DFT results

1. hexagonal close-packed Y, 1 GPa: GGA-PBEsol (remark: without LO-TO splitting) top zone-centre optical mode 156 cm⁻¹
2. MoN2Ti in R3m: GGA-PBE calculated E_gap 0.0 eV
3. wurtzite BP in P63mc, under uniaxial strain of +3% in the [0001] direction, other dimensions fixed: GW (G₀W₀@PBE) calculated smallest direct gap 3.468 eV; vs experiment: BP (F-43m): smallest direct gap 4.25 eV (film, photo- and electroreflectance)
4. antifluorite Na2S in Fm-3m, (001) biaxial strain, ε = +2%: GGA-PBEsol calculated density 1.838 g/cm³, average nearest-neighbor distance 2.840 angstrom, shortest S–neighbor distance in the first coordination shell 2.840 angstrom, longest S–neighbour distance in the first coordination sphere 2.840 angstrom, (001) out-of-plane strain -1.150 %; vs experiment: unstrained Na2S (C1, Fm-3m): density 1.856 g/cm³
5. AuGeLa in P63mc, (0001) biaxial strain, ε = +0.75%: DFT-LDA (remark: doubtful) density of states within about 0.2 eV of the Fermi energy 0.128 states/eV per atom
6. CTaTi in R3m: r²SCAN mean atomic volume 14 Å³/atom
7. Ag2InGe in P4/mmm: SevenNet-0 (machine-learned potential) E_f 0.1 eV atom⁻¹
8. AlCuPt in P3m1: GGA-PBEsol C13 125.2 GPa, C33 311.1 GPa, C44 60.82 GPa, direction-averaged Drude plasma frequency 6.982 eV, intraband plasma frequency ωp (E ∥ ab) 6.593 eV, unscreened plasma frequency along c 7.701 eV